{"compound": "Re2Sn2S7Se", "space_group": "P3m1", "method": "LDA (VWN)", "magnetic moment [μB per atom]": 0.13}
{"compound": "Ta7Cr", "space_group": "#12", "method": "r²SCAN", "mean distance from the Cr site to its 8 nearest neighbours [Å]": 2.750}
{"compound": "AlGa3P2As2", "space_group": "#8", "method": "LDA", "volume [Å³ per atom]": 21.3}
{"compound": "NICl6", "space_group": "#113", "method": "PBEsol+D3(BJ)", "remark": "doubtful", "hole mass (harmonic mean over directions) [m_e]": 6.924}
{"compound": "Nd2CuO4", "space_group": "I4/mmm", "method": "GGA-PBEsol", "computed band gap [eV]": 0.00}
{"compound": "C10H15N3O8", "space_group": "P1", "system": "at 2 GPa", "method": "rVV10", "computed band gap [eV]": 4.07}
{"compound": "Li3In2", "space_group": "#166", "system": "+0.5% (0001) biaxial strain", "method": "r²SCAN", "density of states within about 0.2 eV of the Fermi level [states/eV per atom]": 0.202, "energy relative to the unstrained cell [meV/atom]": 0.092, "mean in-plane stress, positive in tension [GPa]": 0.541}
{"compound": "MgZn4STe4", "space_group": "I-4m2", "system": "+1.5% uniaxial strain along [110]", "method": "LDA", "hole mass (harmonic mean over directions) [m_e]": 0.241}
{"compound": "LaPd2Al2", "space_group": "#129", "system": "+0.5% (001) biaxial strain", "method": "GGA-PBEsol", "density of states within about 0.2 eV of the Fermi level [states/eV per atom]": 0.698}
{"compound": "La2Li3AlPb4", "space_group": "#115", "method": "GGA-PBEsol", "density of states within about 0.2 eV of the Fermi level [states/eV per atom]": 0.140}
{"compound": "CuPtNiGa", "space_group": "P4/nmm", "system": "on the lattice of PtAuNiGa", "method": "HISS", "computed band gap [eV]": 0.00}
{"compound": "Ti2Fe7", "space_group": "#69", "method": "EAM (force field)", "volume [Å³ per atom]": 12.9}
{"compound": "Ba2MnSe4", "space_group": "#139", "method": "r²SCAN", "remark": "not the ground state", "formation energy [eV per atom]": -1.55}
{"compound": "SrNiPb2", "space_group": "#63", "method": "GGA-PBEsol", "density of states within about 0.2 eV of the Fermi level [states/eV per atom]": 0.607}
{"compound": "vanadium(IV) oxide", "space_group": "#225", "method": "vdW-DF2", "bulk modulus [GPa]": 235, "experimental value": "VO2 (monoclinic M1, P21/c): bulk modulus = 213 GPa (300 K, high-pressure powder XRD)"}
{"compound": "SrAsP", "space_group": "#33", "method": "HSE06", "density [g/cm³]": 3.631, "mean distance to the nearest neighbour [Å]": 2.551, "lattice constant a [Å]": 10.84, "lattice constant b [Å]": 5.762, "lattice constant c [Å]": 5.668, "mean distance from the Sr site to its 4 nearest neighbours [Å]": 3.100}
{"compound": "titanium(II) selenide", "space_group": "#187", "method": "MS1", "density of states within about 0.2 eV of the Fermi level [states/eV per atom]": 0.186, "mean Fermi velocity [10⁵ m/s]": 2.415}
{"compound": "WSnS2Se2", "space_group": "#164", "method": "r2SCAN+rVV10", "formation energy [eV per atom]": -0.41}
{"compound": "diindium trioxide", "space_group": "#36", "system": "-1.5% (001) biaxial strain", "method": "HSEsol", "computed band gap [eV]": 2.69, "experimental value": "unstrained In2O3 (bixbyite, Ia-3): optical gap = 3.71 eV"}
{"compound": "Ru3CuCo3", "space_group": "#160", "method": "GGA-PBEsol", "lattice constant a [Å]": 2.579, "lattice constant c [Å]": 43.51, "density [g/cm³]": 10.80, "mean distance to the nearest neighbour [Å]": 2.506}
{"compound": "Pt4CoCu5", "space_group": "#12", "method": "LDA", "magnetic moment [μB per atom]": 0.25}
{"compound": "YFe2Ge2", "space_group": "#139", "method": "HSE06", "formation energy [eV per atom]": -0.52}
{"compound": "InAl3N3Sb", "space_group": "P3m1", "method": "RPA@r2SCAN", "formation energy [eV per atom]": -1.02}
{"compound": "sodium trifluorozincate", "space_group": "#161", "method": "vdW-DF3-opt2", "remark": "doubtful", "hole mass (harmonic mean over directions) [m_e]": 1.621}
{"compound": "CsAs4N3O6", "space_group": "#191", "method": "rev-vdW-DF2", "computed smallest direct gap [eV]": 3.071}
{"compound": "K6ZnCdH10", "space_group": "#121", "system": "-1% (001) biaxial strain", "method": "r²SCAN", "computed smallest direct gap [eV]": 4.106}
{"compound": "Ce2FeGe4", "space_group": "Amm2", "system": "-1% uniaxial strain along [100]", "method": "MACE-MPA-0 (machine-learned potential)", "volume [Å³ per atom]": 20.3}
{"compound": "MgCo6GaC2", "space_group": "Fm-3m", "system": "no spin", "method": "WC", "remark": "doubtful: it includes the strain energy of another functional's geometry", "energy relative to the ferromagnetic start [meV per Co atom]": 1.06}
{"compound": "Rh3Ni3Ru2Al8", "space_group": "#123", "method": "PET-OMat-S (machine-learned potential)", "lowest optical phonon at the zone centre (negative if imaginary) [cm⁻¹]": 98.91}
{"compound": "HfZrTi2Nb4Ge4", "space_group": "#38", "system": "-1% [100] uniaxial strain", "method": "r²SCAN", "volume [Å³ per atom]": 17.6}
{"compound": "Sn2Cd3SeTe4", "space_group": "I4mm", "method": "r²SCAN", "density [g/cm³]": 6.716, "mean distance to the nearest neighbour [Å]": 2.933, "lattice constant a [Å]": 4.352, "lattice constant c [Å]": 30.39, "mean distance from the Sn site to its 6 nearest neighbours [Å]": 3.083}
{"compound": "C8H8BrNO2", "space_group": "P21", "system": "at 4 GPa", "method": "DD-RSH-CAM", "computed smallest direct gap [eV]": 4.869}